DFT results

Task: estimate the PET-MAD-S 1.6+D3(BJ) (machine-learned potential) result for GaAl₂NP₂ (space group P3m1).
Answer: volume 16.7 Å³/atom

Task: estimate the DFT-LDA result for ordered Si₀.₅Ge₀.₅ (space group P3m1).
Answer: formation energy 0.03 eV/atom

Q: What does HSE06@PBE give for ZnAl₂GeN₄ (space group Pm)?
A: The calculated smallest direct gap is 3.022 eV.

Task: estimate the GFN1-xTB (tight binding) result for Al₂GaP₃ (space group Cc).
Answer: volume 21.8 Å³/atom

Q: What does SevenNet-0 (machine-learned potential) give for In₅P₃Bi₂ (space group I4̄m2) (with the lattice vectors of In₅P₃Sb₂)?
A: The elastic constant C44 is 7.13 GPa, the Poisson's ratio (Hill average) is 0.410, the longitudinal speed of sound in a polycrystal is 3.102 km/s, the transverse speed of sound in a polycrystal is 1.213 km/s and the elastic Debye temperature is 131.4 K.

Q: What does DFT (PBE) give for a sheet of NbWReS6 (+0.5% uniaxial strain in its plane, at right angles to a shortest lattice vector)?
A: The transverse strain in the plane is -0.120 %.

Task: estimate the r2SCAN meta-GGA result for Ti (space group Fm-3m).
Answer: density of states within about 0.2 eV of the Fermi level 1.557 states/eV per atom, mean Fermi velocity 3.506 10⁵ m/s, shear modulus (Hill average) 38.99 GPa, Young's modulus (Hill average) 104.8 GPa, elastic constant C11 134.7 GPa and elastic constant C12 99.71 GPa
When Ti (P63/mmc) is measured, the shear modulus is 45 GPa (298 K, annealed). When Ti (hcp, P63/mmc) is measured, the Young's modulus is 116 GPa.

Q: What does PET-OMAD-S+D3(BJ) (machine-learned potential) give for Sn₃TiS₄Se₄ (space group P3̄m1)?
A: The volume is 21.5 Å³/atom.

Task: estimate the MACE-MPA-0 (machine-learned potential) result for AgScSe₂ (space group I4₁/amd) (remark: without LO-TO splitting).
Answer: highest zone-center phonon 162 cm-1

Task: estimate the DFT (PBEsol) result for PbGeSSe (space group Pmn2₁) (+4.5% [001]/[100] shear strain).
Answer: hole mass (harmonic mean over directions) 0.491 m_e, energy relative to the unstrained cell 7.892 meV/atom and shear stress 2.428 GPa

Q: What does vdW-DF-cx give for dhcp cobalt metal?
A: The volume is 10.5 Å³/atom.
Experimentally, Co (Fm-3m) has a volume of 11.13 Å³/atom (diffraction).

Task: estimate the HSE06@PBE result for ordered Mg₀.₅Cd₀.₅S (space group P3m1) (-0.5% uniaxial deformation along [11̄00]).
Answer: calculated smallest direct gap 2.821 eV